| crystal | space group | functional | remark | result | observed |
|---|---|---|---|---|---|
| chromium trichloride | #12 | r2SCAN+D3 | D3 may have made this false | unit-cell parameter a 5.965 Å; unit-cell parameter b 10.326 Å; length of lattice vector c 6.090 Å; lattice angle β 108.51 deg | a = 5.959, b = 10.321, c = 6.114 Å (monoclinic layered, 298 K, single crystal diffraction, on the paper's own axes) |
| rock-salt BaTe | Fm-3m | r2SCAN+D3 | - | unit-cell parameter a 7.020 Å | a = 6.99 Å (rock-salt, 298 K) |